Computed values

DFT-LDA predicts that Mg2PCl [P-6m2] has an electron effective mass of 0.28 m_e.

PBEsol+D3 predicts that InGa2Al3P6 [Cm, #8] (-0.8% uniaxial strain along [001]) (remark: doubtful) has an electron effective mass of 0.35 m_e.

AM05 gives Ni2Ge [P63/mmc, #194] (on the lattice of Pt2Ge) (remark: doubtful: the k-mesh, or the interpolation on it, may be too coarse) a density of states within about 0.2 eV of the Fermi level of 0.869 states/eV per atom.

PBE+D3 gives wurtzite LiCl a lowest optical phonon at the zone centre (negative if imaginary) of 71.53 cm⁻¹.

DFT (PBEsol) predicts that NaZnVO4 [Cmcm] has a formation energy of -2.0 eV/atom.

LAK gives KFeHf2O6 [Amm2, #38] (remark: not the ground state; doubtful) an electron effective mass of 5.21 m_e.

DFT (PBE) predicts that Zr2Nb3CN4 [Immm, #71] (-3% biaxial strain in the (001) plane, other dimensions held) (remark: doubtful: the k-mesh, or the interpolation on it, may be too coarse) has a density of states within about 0.2 eV of the Fermi level of 0.387 states/eV per atom.

DFT (PBE) gives a sheet of AuGaSSe (remark: without LO-TO splitting) a highest zone-center phonon of 295 cm-1.

RPBE+D4 predicts that AlN [F-43m] has a static dielectric constant of 8. In the lab, AlN (F-43m) shows a static permittivity of 8.07 (film, from the ellipsometric dielectric function).

optB88-vdW gives Tl2ClI [Amm2, #38] (-2.4% biaxial strain in the (001) plane) a volume of 35 Å³/atom.

DFT (PBEsol) gives wurtzite AlAs [P63mc] a bulk modulus of 72 GPa. In the lab, AlAs (zincblende, F-43m) shows a bulk modulus of 77.9 GPa.

DFT (PBE) predicts that Ba3Mg2Hf3Bi10 [Amm2, #38] has a formation energy of -0.2 eV/atom.

DFT (PBEsol) predicts that HgAlGaS4 [P2, #3] has a volume of 22 Å³/atom.

MEAM (force field) predicts that CoCu3 [Pmmm] has a bulk modulus of 158 GPa.

optB88-vdW gives NaLiCrO4 [Cmcm, #63] (+4.5% shear strain between [001] and [100]) a calculated band gap of 2.5 eV.

MS2 gives ZrAl2Sn [Pmm2, #25] (+2% uniaxial strain along [100]) (remark: doubtful) a mean Fermi velocity of 4.796 10⁵ m/s.

HSE06@PBE gives HgZnC2O6 [R-3, #148] a calculated band gap of 3.4 eV.

DFT (PBE) predicts that W3Ni2 [P4/mmm, #123] (remark: doubtful) has a formation energy of 0.1 eV/atom.

SCC-DFTB (tight binding) gives 4H diamond (C) [P63/mmc, #194] (+1.6% uniaxial strain along [0001], other dimensions held) an energy relative to the unstrained cell of 6.145 meV/atom and a uniaxial stress, positive in tension of 21.20 GPa.

DFT (PBEsol) predicts that Ir3Co7 [P3m1, #156] (+1% biaxial strain in the (0001) plane, other dimensions held) has a density of states within about 0.2 eV of the Fermi level of 1.076 states/eV per atom, a spin polarisation near the Fermi level of -21.23 %, a largest spin moment on one atom of 1.657 μB, an energy relative to the unstrained cell of 4.851 meV/atom and a mean in-plane stress, positive in tension of 6.558 GPa.

PBE+U predicts that Rb2AgMn3F12 [R-3m, #166] has a largest spin moment on one atom of 3.860 μB.

GLLB-SC gives SnO2 [P3121, #152] a calculated band gap of 4.1 eV. As measured, SnO2 (phase not stated) has a band gap of 3.5 eV (approximate value, undoped n-type).

MACE-MPA-0+D3(BJ) (machine-learned potential) predicts that In2GaAl3N6 [P31m] (-2.4% uniaxial strain along [0001]) has an energy relative to the unstrained cell of 6.968 meV/atom and a uniaxial stress, positive in tension of -7.461 GPa.

r2SCAN+rVV10 predicts that a sheet of Sn3V2O8 (+2.4% biaxial strain in its plane) has a calculated smallest direct gap of 2.373 eV.

DFT (PBE) gives Li8HfO6 [R-3, #148] a hole mass (harmonic mean over directions) of 1.248 m_e.

PET-OMat-S (machine-learned potential) predicts that GeTeSe4 [Cmmm, #65] (at 1.5 GPa) has a volume of 27 Å³/atom.

DFT (PBE) gives HfSiC2 [P3m1, #156] a volume of 13 Å³/atom.

DFT (PBE) gives corundum-type In2O3 (+1.5% biaxial strain in the (0001) plane) a hole mass (harmonic mean over directions) of 2.781 m_e.

DFT (PBE) gives Sr2MnO4 [I4/mmm, #139] a largest spin moment on one atom of 2.582 μB. Experimentally, it has an ordered moment of 2.42 μB (K2NiF4 type, for Mn, along c, neutron diffraction).

DFT (PBE) predicts that vacancy-ordered double perovskite Rb2SnCl6 has a calculated smallest direct gap of 2.476 eV. In experiments on it, the optical gap is 4.42 eV (powder, diffuse reflectance).

MACE-MPA-0 (machine-learned potential) predicts that RuNbO4 [Cmmm] has a bulk modulus of 203 GPa.

DFT (PBE) gives HfZr3C4 [C2/m, #12] (+1.5% biaxial strain in the (010) plane) a volume of 13 Å³/atom.